Calculated properties

Crystal & Symmetry & System & Method & Remark & Result & experiment \\
\hline
ordered Ga0.2Al0.8P & #82 & (100) surface plane, film thickness 13.1 Å & r2SCAN & - & electron affinity 4.68 eV & - \\
Rh2O3(II)-type indium(III) oxide & - & (100) surface plane, film thickness 15.9 Å & PBEsol & - & mean distance to the nearest neighbour 2.113 Å; distance between the film's outermost nuclei 14.26 Å; shortest distance between two atoms 2.058 Å & - \\
magnesium metavanadate (MgV2O6) & #12 & neutral O-site vacancy (2-fold site), 27-atom supercell & LDA & - & net spin moment of the cell 2 μB; largest spin moment on one atom 1.859 μB & - \\
Ti2Zn & - & (001) film, about 11 Å thick, with Hf for the outermost Ti & LDA & - & work function 4.52 eV & - \\
Ag3 Au3 In2 & #25 & - & optB88-vdW & - & density of states within about 0.4 eV of the Fermi level 0.289 states/eV per atom & - \\
SbGaSe2Te & R3m & sheet, 1 layer & optB88-vdW & doubtful: the gap is so narrow that the bands may be crossed or inverted & calculated smallest direct gap 0.915 eV & - \\
Ni1 S4 Zn1 & #14 & - & MACE-MPA-0 (machine-learned potential) & - & volume 16.4 Å³ per atom & - \\
ordered Al0.5InGa0.5O3 & #146 & - & r2SCAN & doubtful: it includes the strain energy of another functional's geometry & energy of formation -2.23 eV per atom & - \\
ordered In0.5Ga0.5S0.5Se0.5 & #164 & neutral In on the Ga site, 32-atom supercell & PBE0@PBE & - & calculated widest gap near the Fermi level 2.085 eV; calculated gap between filled and empty levels 2.085 eV & - \\
Al6 Nb1 Ti1 & #12 & - & PET-OMAD-S (machine-learned potential) & - & volume 15.6 Å³ per atom & - \\
Al4 Ge1 O8 & #12 & (001) surface plane, film thickness 22.8 Å & HSE06@PBE & - & electron affinity 4.24 eV & - \\
Li2 Nb1 O6 Sb1 & #148 & neutral Nb on the Sb site, 40-atom cell, μ_i = μ_i(pure element) & LDA & doubtful: it includes the strain energy of another functional's geometry & defect formation energy -4.46 eV & - \\
Al1 B1 Ga3 In1 P6 & #1 & - & r2SCAN+D3(BJ)-ATM & - & hole mass (harmonic mean over directions) 0.274 m_e & - \\
ordered Mg0.25Zn0.75O & #156 & Fe-on-Zn substitution (site 2 of 3), 1 of 12 replaced & PBEsol & - & substitution energy 1.46 eV & - \\
tantalum(IV) sulfide (TaS2) & #166 & ultrathin sheet, 1-layer-thick film & MS2 & - & work function 5.16 eV & TaS2 (P63/mmc): work function 5.6 eV \\
zinc telluride (ZnTe) & #119 & neutral Zn-site vacancy, +1.5% biaxial (001) strain, 32-atom supercell, Zn-rich conditions & PBE+D3 & doubtful: it includes the strain energy of another functional's geometry & defect formation energy 2.21 eV & - \\
zinc-blende BP & F-43m & - & optB88-vdW & - & volume 11.8 Å³ per atom & volume 11.68 Å³/atom (diffraction) \\
Sn2Ge2S5Se3 & - & sheet & HSE06 & doubtful & electron affinity 5.24 eV & - \\
strontianite (strontium carbonate) & #62 & - & LDA & doubtful: it includes the strain energy of another functional's geometry & energy of formation -2.59 eV per atom & formation enthalpy -1220.1 kJ/mol (298 K) \\
C3 Ge1 Si4 & #115 & neutral interstitial F, 32-atom supercell & r2SCAN & - & density of states within about 0.4 eV of the Fermi level 0.135 states/eV per atom & - \\
ordered Cd0.25Zn0.75O & #160 & - & LDA & - & calculated gap between filled and empty levels 0.024 eV & - \\
ordered Ga0.5Al0.5Sb & #160 & (11-20) surface plane, film thickness 6.5 Å & PBE+D3 & doubtful: it includes the strain energy of another functional's geometry & surface energy 0.69 J/m² & - \\
germanium(IV) nitride (Ge3N4) & #220 & - & HSE06@PBE & - & calculated band gap 2.98 eV & - \\
lithium antimonide (Li3Sb) & #221 & (111) surface plane, film thickness 11.8 Å & LDA & - & calculated band gap 0.00 eV & bulk Li3Sb (α, Na3As type, P63/mmc): band gap 1.0 eV (thermal gap, approximate) \\